Calculated properties

zinc nitride fluoride (I-42d)
functional: r²SCAN
electronic dielectric constant: 4.58
ε_ion: 10.9
refraction index: 2.14
birefringence: 0.014
sub-bandgap reflectance: 0.132
electronic contribution to the polarizability: 6.85 Å³ per formula unit

Ag2ScInS4 (I-4)
functional: HSE
electronic dielectric constant: 5.46
refraction index: 2.34
birefringence: 0.008
sub-bandgap reflectance: 0.161
electronic contribution to the polarizability: 27.9 Å³ per formula unit

Ba2V2O7 (C2/m)
functional: r²SCAN
electronic dielectric constant: 3.30
ε_ion: 6.20
refraction index: 1.82
birefringence: 0.040
sub-bandgap reflectance: 0.084
electronic contribution to the polarizability: 20.9 Å³ per formula unit

PrBi2O4Cl (P4/mmm)
functional: r²SCAN
electronic dielectric constant: 5.19
ε_ion: 27.2
refraction index: 2.28
birefringence: 0.172
sub-bandgap reflectance: 0.152
electronic contribution to the polarizability: 19.7 Å³ per formula unit

SrTe2F10 (C2/c)
functional: HSE
electronic dielectric constant: 2.52
refraction index: 1.59
birefringence: 0.077
sub-bandgap reflectance: 0.052
electronic contribution to the polarizability: 14.4 Å³ per formula unit

Cu2Al2Se3S (C2)
functional: HSE
electronic dielectric constant: 6.14
refraction index: 2.48
birefringence: 0.026
sub-bandgap reflectance: 0.181
electronic contribution to the polarizability: 25.0 Å³ per formula unit

Bi3PS3 (P21/m)
functional: r2SCAN and r2SCAN+rVV10
remark: has imaginary modes
electronic dielectric constant: 21.0
refraction index: 4.58
birefringence: 1.582
sub-bandgap reflectance: 0.412
electronic contribution to the polarizability: 38.5 Å³ per formula unit
highest polar LO phonon frequency: 306 1/cm

La11Y5O24 (C2)
functional: r²SCAN
electronic dielectric constant: 3.95
ε_ion: 12.2
refraction index: 1.99
birefringence: 0.003
sub-bandgap reflectance: 0.109
electronic contribution to the polarizability: 81.8 Å³ per formula unit

Ba2VO4 (Pnma)
functional: r2SCAN+U and HSE06
remark: has imaginary modes
electronic dielectric constant: 3.75
refraction index: 1.94
birefringence: 0.071
sub-bandgap reflectance: 0.102
electronic contribution to the polarizability: 13.7 Å³ per formula unit
highest polar LO phonon frequency: 806 1/cm

Li8NbO6 (P-1)
functional: r2SCAN and HSE06
electronic dielectric constant: 3.28
ε_ion: 9.80
refraction index: 1.81
birefringence: 0.025
sub-bandgap reflectance: 0.083
electronic contribution to the polarizability: 13.4 Å³ per formula unit

cubic mercury difluoride
functional: HSE
electronic dielectric constant: 3.03
refraction index: 1.74
birefringence: 0.000
sub-bandgap reflectance: 0.073
electronic contribution to the polarizability: 4.11 Å³ per formula unit

LaPdF6 (P-1)
functional: r2SCAN and HSE06
electronic dielectric constant: 2.92
ε_ion: 7.33
refraction index: 1.71
birefringence: 0.170
sub-bandgap reflectance: 0.068
electronic contribution to the polarizability: 10.1 Å³ per formula unit

ZnInRhO4 (Imma)
functional: HSE
electronic dielectric constant: 4.67
refraction index: 2.16
birefringence: 0.112
sub-bandgap reflectance: 0.135
electronic contribution to the polarizability: 10.9 Å³ per formula unit

gamma-YPS (P21/c)
functional: r²SCAN
electronic dielectric constant: 3.09
ε_ion: 6.09
refraction index: 1.76
birefringence: 0.055
sub-bandgap reflectance: 0.075
electronic contribution to the polarizability: 13.9 Å³ per formula unit
expt.: Y2Si2O7 (phase not stated): refractive index = 1.731 (at 589 nm, least principal value)

monoclinic strontium zinc tungstate
functional: HSE
electronic dielectric constant: 4.15
refraction index: 2.04
birefringence: 0.008
sub-bandgap reflectance: 0.117
electronic contribution to the polarizability: 15.3 Å³ per formula unit

Na3Y(CO3)3 (Ama2)
functional: HSE
electronic dielectric constant: 2.44
refraction index: 1.56
birefringence: 0.044
sub-bandgap reflectance: 0.048
electronic contribution to the polarizability: 14.6 Å³ per formula unit

InSbTe3 (R3m)
functional: r2SCAN and r2SCAN+rVV10
electronic dielectric constant: 23.9
ε_ion: 47.7
refraction index: 4.88
birefringence: 0.686
sub-bandgap reflectance: 0.436
electronic contribution to the polarizability: 33.9 Å³ per formula unit

MgAl2TeSe3 (P1)
functional: HSE
electronic dielectric constant: 5.32
refraction index: 2.31
birefringence: 0.039
sub-bandgap reflectance: 0.156
electronic contribution to the polarizability: 26.5 Å³ per formula unit

YAg3S3 (R-3)
functional: HSE
electronic dielectric constant: 6.82
refraction index: 2.61
birefringence: 0.049
sub-bandgap reflectance: 0.199
electronic contribution to the polarizability: 23.7 Å³ per formula unit

Ag3Ga2AlSe6 (I-4)
functional: r²SCAN
electronic dielectric constant: 7.13
ε_ion: 2.68
refraction index: 2.67
birefringence: 0.044
sub-bandgap reflectance: 0.207
electronic contribution to the polarizability: 47.7 Å³ per formula unit

SnAs2Te4 (R-3m)
functional: r2SCAN and r2SCAN+rVV10
remark: has imaginary modes
electronic dielectric constant: 60.7
refraction index: 7.79
birefringence: 1.616
sub-bandgap reflectance: 0.597
electronic contribution to the polarizability: 46.3 Å³ per formula unit
highest polar LO phonon frequency: 181 1/cm

CaC2O4·3H2O (P-1)
functional: HSE
electronic dielectric constant: 2.29
refraction index: 1.51
birefringence: 0.073
sub-bandgap reflectance: 0.042
electronic contribution to the polarizability: 11.1 Å³ per formula unit

dibarium silicate (Pnma)
functional: r²SCAN
remark: has imaginary modes
electronic dielectric constant: 2.94
ε_ion: 8.18
refraction index: 1.71
birefringence: 0.003
sub-bandgap reflectance: 0.069
electronic contribution to the polarizability: 12.3 Å³ per formula unit
expt.: refractive index = 1.81 (at 589 nm, least principal value)

Zn3(VO)2(PO4)4 (Fmm2)
functional: r²SCAN
remark: has imaginary modes
electronic dielectric constant: 3.36
refraction index: 1.83
birefringence: 0.252
sub-bandgap reflectance: 0.087
electronic contribution to the polarizability: 36.5 Å³ per formula unit
highest polar LO phonon frequency: 1354 1/cm

copper(II) fluorosulfate (P-1)
functional: HSE
electronic dielectric constant: 2.37
refraction index: 1.54
birefringence: 0.112
sub-bandgap reflectance: 0.045
electronic contribution to the polarizability: 10.5 Å³ per formula unit

NiCr2GeO6 (R3)
functional: HSE
electronic dielectric constant: 4.72
refraction index: 2.17
birefringence: 0.012
sub-bandgap reflectance: 0.137
electronic contribution to the polarizability: 12.8 Å³ per formula unit

AgCuZnF6 (P-31c)
functional: HSE
electronic dielectric constant: 5.99
refraction index: 2.45
birefringence: 0.180
sub-bandgap reflectance: 0.176
electronic contribution to the polarizability: 17.3 Å³ per formula unit

MgGa2Te4 (I-42m)
functional: r2SCAN and r2SCAN+rVV10
electronic dielectric constant: 8.03
ε_ion: 2.57
refraction index: 2.83
birefringence: 0.107
sub-bandgap reflectance: 0.229
electronic contribution to the polarizability: 37.1 Å³ per formula unit

YAg(SO4)2 (P21/m)
functional: r²SCAN
electronic dielectric constant: 2.85
ε_ion: 5.06
refraction index: 1.69
birefringence: 0.057
sub-bandgap reflectance: 0.066
electronic contribution to the polarizability: 14.6 Å³ per formula unit

WSe2 (P-6m2)
functional: r2SCAN and r2SCAN+rVV10
electronic dielectric constant: 10.2
ε_ion: 0.11
refraction index: 3.20
birefringence: 1.520
sub-bandgap reflectance: 0.274
electronic contribution to the polarizability: 12.2 Å³ per formula unit
expt.: WSe2 (P63/mmc): refractive index = 4.5 (at 589 nm, only one index listed); WSe2 (layered, uniaxial, P63/mmc): size of the birefringence = 1.34 (at 1550 nm, optically negative, spectroscopic ellipsometry)

C6H15BrN3NaO3 (P31c)
functional: r2SCAN and r2SCAN+rVV10
electronic dielectric constant: 2.69
ε_ion: 1.40
refraction index: 1.64
birefringence: 0.032
sub-bandgap reflectance: 0.059
electronic contribution to the polarizability: 20.7 Å³ per formula unit

MgCrO4·5H2O (P-1)
functional: r2SCAN and r2SCAN+rVV10
electronic dielectric constant: 2.57
ε_ion: 3.25
refraction index: 1.60
birefringence: 0.036
sub-bandgap reflectance: 0.054
electronic contribution to the polarizability: 15.1 Å³ per formula unit